DFT results

Q: What does PBEsol give for L21 Ni2MnSn?
A: The a-axis length is 5.963 angstrom.
Measurements on it find a = 6.05 Å (L2_1 Heusler, 300 K, powder XRD).